compound, symmetry, system, theory, remark, result, measured
CoIr, R-3m, -, HSE12, "doubtful: the cells may be in different spin or electronic states, so their differences needn't come from the stated change", density of states within about 0.2 eV of the Fermi energy 0.404 states/eV per atom; spin polarization ratio near the Fermi energy -25.36 %; largest on-site spin moment 2.398 Bohr magnetons, -
VZrHfS6, -, "In_V in a sheet, 1 in 4", r2SCAN meta-GGA, -, net spin magnetisation per cell 2.009 Bohr magnetons; largest on-site spin moment 0.853 Bohr magnetons, -
SnPb3S3Se, Cm, "Se_Sn^{×} (next to 3 S and 3 Se), 48-atom cell, from the pure elements", DFT (PBEsol), -, ΔEf 1.72 eV, -
RhWV2, P4/mmm, "(110)-oriented surface, 6.4 Å film", DFT-LDA, -, work function φ 4.65 eV, -
Ni2HfAs2, P-3m1, "(11-20)-oriented surface, 7.9 Å film", r2SCAN meta-GGA, -, mean nearest-neighbour (NN) spacing 2.361 Å; height difference between the highest and lowest nuclei in the film 6.316 Å; shortest interatomic contact 2.247 Å, -
CrWTa4, P4/mmm, "Va_Cr^{×}, 24-atom cell", HSEsol, -, density of states within about 0.4 eV of the Fermi energy 0.787 states/eV per atom, -
Ga2Gd, P6/mmm, "(11-20)-oriented surface, 6.3 Å film", r2SCAN meta-GGA, doubtful: it includes the strain energy of another functional's geometry, surface energy per unit area 1.38 J/m², -
ZnIn5As5Sb, C2, close pair, HSE06 hybrid DFT, doubtful: it includes the strain energy of another functional's geometry, E_int of the pair (< 0 for attraction) 0.157 eV, -
LiInSi2O6, C2/c, -, r2SCAN+D3(BJ), -, mean atomic volume 11.1 A^3/atom, volume = 11.19 Å³/atom (diffraction)
Ni4La6N6Sb3P, Amm2, -, r2SCAN+rVV10, doubtful: it includes the strain energy of another functional's geometry, mixing enthalpy with respect to I4/mmm La3Ni2N3P2 and I4/mmm La3Ni2N3Sb2 1.615 meV per atom, -
Zr2YN3, P-3m1, -, r2SCAN+SOC, -, density of states within about 0.4 eV of the Fermi energy 0.280 states/eV per atom, -
Ba2Cu2SO3, Fmmm, -, HSE12s, doubtful: the cell and its end members may not have kept one structure, mixing enthalpy with respect to P4/mmm BaCuO2 and P4/mmm BaCuS2 160.7 meV per atom, -
CuPt2, P63/mmc, "(0001)-oriented surface, 19.7 Å film", SCAN+rVV10, doubtful, density of states within about 0.2 eV of the Fermi energy 0.956 states/eV per atom, -
Fe3Mn5, Cmmm, -, r2SCAN meta-GGA, -, density of states within about 0.4 eV of the Fermi energy 0.725 states/eV per atom; spin polarization ratio near the Fermi energy -56.66 %; largest on-site spin moment 3.789 Bohr magnetons, -
Sr2N2Cl, C2/c, "(010) surface, 6.1 Å film", DFT (PBEsol), -, work function φ 1.76 eV, -
KGaH2, Cmcm, "(001) surface, 9.0 Å film", r2SCAN-L, -, electron affinity χ 2.26 eV, -
Mo7Nb, P4/mmm, "W_Mo (site 1 of 4), 1 in 28", r2SCAN meta-GGA, -, density of states within about 0.4 eV of the Fermi energy 0.498 states/eV per atom, -
Zn4Th, I4/mmm, "(100)-oriented surface, 4.2 Å film", HSE06 hybrid DFT, -, work function φ 4.13 eV, -
ZrSHCl, R3m, "Cl_S^{×}, 28-atom cell, from the pure elements", HSE06+D3(BJ), doubtful: it includes the strain energy of another functional's geometry, ΔEf 1.20 eV, -
Ba2Pt6SiAs, R-3m, -, r2SCAN meta-GGA, -, density of states within about 0.2 eV of the Fermi energy 0.385 states/eV per atom, -
GaSc2Te, Cmcm, "(110)-oriented surface, 8.0 Å film", MS0, doubtful: it includes the strain energy of another functional's geometry, surface energy per unit area 1.30 J/m², -
antiperovskite Na3TeH, -, "Bi_Te, 1 in 8", DFT (PBEsol), -, calculated largest gap near EF 1.831 eV; calculated energy gap between occupied and unoccupied states 0.000 eV, -
UOS, P4/nmm, "Cl substituting for S, 1 in 8", DFT (PBEsol), doubtful, density of states within about 0.4 eV of the Fermi energy 1.781 states/eV per atom; spin polarization ratio near the Fermi energy 90.60 %, -
Au3LiNa2, P63/mmc, "Mg_Na, 1 in 12", optB88-vdW, doubtful: it includes the strain energy of another functional's geometry, ΔE_sub 0.11 eV, -
CsB3H3, Fm-3m, "Al_B, 1 in 24", RS-DDH, -, calculated largest gap near EF 5.885 eV; calculated energy gap between occupied and unoccupied states 5.885 eV, -
HgSbAs, P3m1, "(11-20)-oriented surface, 9.9 Å film", r2SCAN+SOC, -, ionization potential (IP) 4.59 eV, -
U2Pt2In, P42/mnm, -, GAM, -, density of states within about 0.4 eV of the Fermi energy 1.951 states/eV per atom; spin polarization ratio near the Fermi energy 57.21 %; largest on-site spin moment 2.450 Bohr magnetons, -
AgIrZrSc, F-43m, "(110)-oriented surface, 7.0 Å film", r2SCAN+SOC, -, surface energy per unit area 1.39 J/m², -
Sc2In2AlN5, R-3m, "neutral In vacancy, 40-atom cell", r2SCAN meta-GGA, "doubtful: the moment doesn't fit the electron count, so bands are partly filled on this k-mesh", net spin magnetisation per cell 1.285 Bohr magnetons; largest on-site spin moment 0.430 Bohr magnetons, -
CdMgSTe, R3m, "(11-20)-oriented surface, 6.5 Å film", HISS+SOC, -, calculated bandgap energy 2.83 eV, -
ZnCd7Se5Te3, P3m1, "Va_Te^{×} (site 3 of 3), 48-atom cell", CAM-B3LYP, -, calculated largest gap near EF 3.320 eV; calculated energy gap between occupied and unoccupied states 3.320 eV, -
Mo2W2Ta3, P-1, "(010)-oriented surface, 11.9 Å film", r2SCAN meta-GGA, -, mean nearest-neighbour (NN) spacing 2.664 Å; height difference between the highest and lowest nuclei in the film 10.69 Å; shortest interatomic contact 2.578 Å, -